First-principles data

At the DFT-HSE06 level, CsAuF$_{6}$ (cesium hexafluoroaurate(V)) (R$\bar{3}$m) shows a theoretical direct band gap of 4.753 eV.
Experimentally, bulk AgInSe2 (chalcopyrite, I-42d) has a band gap of 1.24 eV. At the DFT-HSE06 level, the (100) facet of AgInSe$_{2}$ (AISe) (Pna2$_{1}$) (11.0 Å thin film) shows a theoretical direct band gap of 1.619 eV.
According to DFT-HSE06, CuInSTe (Cc) has a theoretical direct band gap of 1.111 eV.
At the DFT-HSE06 level, ZnIn$_{2}$GeN$_{4}$ (I$\bar{4}$2m) shows a theoretical direct band gap of 1.550 eV.
According to DFT-HSE06, HgZnSSe (R3m) has a theoretical direct band gap of 0.749 eV.
At the DFT-HSE06 level, the RbLaS2(11-20) surface (R-3m) (8.5 Å film) shows a theoretical direct band gap of 3.483 eV.
According to DFT-HSE06, the cesium iridium hydride Cs$_{3}$IrH$_{6}$ (Fm$\bar{3}$m) has a theoretical direct band gap of 4.164 eV.
According to DFT-r2SCAN, the (100) surface of CsTaSBr4 (C2) (5.6 Å film) has a theoretical direct band gap of 2.581 eV.
At the sX-LDA level, the (010) surface of KGeF3 (P21/m) (11.2 Å film) shows a theoretical direct band gap of 5.161 eV.
At the HSEsol level, InGaSSe$_{2}$ (R3m) shows a theoretical direct band gap of 1.346 eV.
At the HISS+SOC level, the (101) surface of PtTe (P42/mmc) (10.2 Å film) shows a theoretical direct band gap of 1.069 eV.
According to HISS, the (010) surface of BaScAuS3 (P21/m) (5.9 Å film) has a theoretical direct band gap of 2.619 eV.
According to DFT-HSE06, a B$_{2}$NP(100) slab (P$\bar{4}$m2) (10.1 Å thin film) has a theoretical direct band gap of 1.547 eV.
According to DFT-PBEsol, the (110) surface of Al2SiTe (I-42d) (14.7 Å film) has a theoretical direct band gap of 0.668 eV.
According to r2SCAN+D3(BJ), a 2D sheet of InSiTe$_{3}$ (P$\bar{3}$1m) (1 layer thick) has a theoretical direct band gap of 1.174 eV.
According to DFT-PBEsol, the (010) facet of yttrium scandium aluminum oxide Y$_{2}$ScAlO$_{6}$ (P2$_{1}$/c) (8.3 Å thin film) has a theoretical direct band gap of 3.508 eV.
At the DFT-HSE06 level, the (001) facet of PbO$_{2}$ (plumbic oxide) (C2/m) (8.4 Å thin film) shows a theoretical direct band gap of 1.272 eV.
At the DFT-HSE06 level, the cesium thallium vanadium selenide Cs$_{2}$TlVSe$_{4}$ (I$\bar{4}$2m) shows a theoretical direct band gap of 2.581 eV.
At the HSEsol level, a Li$_{4}$CuNCl$_{2}$(100) slab (Immm) (7.2 Å thin film) shows a theoretical direct band gap of 1.698 eV.
According to DFT-HSE06, a PbSn$_{4}$SeTe$_{4}$(100) slab (I4/mmm) (4.4 Å thin film) has a theoretical direct band gap of 1.582 eV.
At the DFT-HSE06 level, the (100) surface of K2CdGeSe4 (I-4) (11.3 Å film) shows a theoretical direct band gap of 2.535 eV.
At the DFT-PBEsol level, the (11$\bar{2}$0) facet of sodium cadmium arsenide Na$_{4}$CdAs$_{2}$ (R$\bar{3}$m) (10.2 Å thin film) shows a theoretical direct band gap of 0.564 eV.
According to GW (G₀W₀@PBEsol), a 2D sheet of InBr$_{3}$ (indium tribromide) (C2/m) (2L) has a theoretical direct band gap of 5.023 eV.
In experiments on Cd2ZnSe3 (alloy, P63mc), the band gap is 1.99 eV (295 K, photoluminescence). At the DFT-HSE06 level, the cadmium zinc selenide Cd$_{2}$ZnSe$_{3}$ (P31m) shows a theoretical direct band gap of 1.728 eV.